Simulation summary

Within HSE06, a Sc-for-Cu substitution (site 1 of 2) in kesterite-type CZTSe (substitution level 1/10) (remark: doubtful) is found to have a calculated widest gap near the Fermi level of 0.569 eV. Measurements on undoped Cu2ZnSnSe4 (kesterite, I-4) find a band gap of 1.0 eV (approximate value).
Within PBEsol0, a neutral Te vacancy in MgZnSeTe [R3m] (28-site supercell) is found to have a calculated widest gap near the Fermi level of 2.112 eV and a calculated gap between filled and empty levels of 2.112 eV.
Within HSE06, a H-for-O substitution in α-cristobalite silica (substitution level 1/32) is found to have a calculated widest gap near the Fermi level of 3.546 eV, a calculated gap between filled and empty levels of 2.856 eV, a net spin moment of the cell of 1 μB and a largest spin moment on one atom of 0.140 μB. Measurements on undoped SiO2 (amorphous, fused silica) find a band gap of 9.0 eV (298 K).
KNa$_{2}$SbCl$_{6}$ [R3] was studied in HSE06, where its calculated widest gap near the Fermi level equals 4.532 eV and its calculated gap between filled and empty levels equals 4.532 eV.
tellurium disulfide [C2] was studied in LDA, where its calculated widest gap near the Fermi level equals 0.995 eV and its calculated gap between filled and empty levels equals 0.995 eV.
Within mBEEF, a neutral S vacancy (site 2 of 2) in Pb$_{4}$S$_{3}$Se [P$\bar{1}$] (32-site supercell) is found to have a calculated widest gap near the Fermi level of 0.602 eV and a calculated gap between filled and empty levels of 0.602 eV.
Within r²SCAN+D3(BJ), Rb2PtC4N4 [C2/c] is found to have a calculated widest gap near the Fermi level of 2.473 eV and a calculated gap between filled and empty levels of 2.473 eV.
Within r²SCAN50, a Se-for-O substitution (site 3 of 3) in double perovskite lanthanum zinc titanate (substitution level 1/24) is found to have a calculated widest gap near the Fermi level of 7.196 eV and a calculated gap between filled and empty levels of 7.196 eV. As measured, undoped La2ZnTiO6 (P21/c) has a band gap of 3.9 eV (powder, diffuse reflectance).
MgCdS2 [Pmc21] was studied in LAK, where its calculated widest gap near the Fermi level equals 3.087 eV and its calculated gap between filled and empty levels equals 3.087 eV.
Within GW (G0W0@r²SCAN), In substituting for Ga in BaGa2B2O7 [Cmcm] (1 in 4) is found to have a calculated widest gap near the Fermi level of 6.142 eV and a calculated gap between filled and empty levels of 6.142 eV.
Within HSE06, a Sn-for-W substitution in barium tungstate [C2/c] (substitution level 1/4) is found to have a calculated widest gap near the Fermi level of 2.701 eV, a calculated gap between filled and empty levels of 2.351 eV, a net spin moment of the cell of 2 μB and a largest spin moment on one atom of 0.747 μB.
Within vdW-DF-C09, a neutral O vacancy (next to 1 Al, 1 In and 1 Zn) in ZnInAlO4 [Cmcm] (28-atom cell) is found to have a calculated widest gap near the Fermi level of 1.617 eV and a calculated gap between filled and empty levels of 1.617 eV.
A neutral Te vacancy (site 2 of 2) in CdHgTe$_{2}$ [P2$_{1}$/c] (32-site supercell) was studied in HSE06+D3(BJ), where its calculated widest gap near the Fermi level equals 1.266 eV and its calculated gap between filled and empty levels equals 1.266 eV.
Within HSE06, Sr$_{2}$AuBiO$_{6}$ [C2/m] is found to have a calculated widest gap near the Fermi level of 3.074 eV and a calculated gap between filled and empty levels of 3.074 eV.
Within HSE06, CrNiF$_{6}$ [R$\bar{3}$] (remark: doubtful) is found to have a calculated widest gap near the Fermi level of 2.697 eV.
Within RS-DDH, MoI3 [Pmmn] is found to have a calculated widest gap near the Fermi level of 2.404 eV, a calculated gap between filled and empty levels of 2.404 eV and a largest spin moment on one atom of 2.221 μB.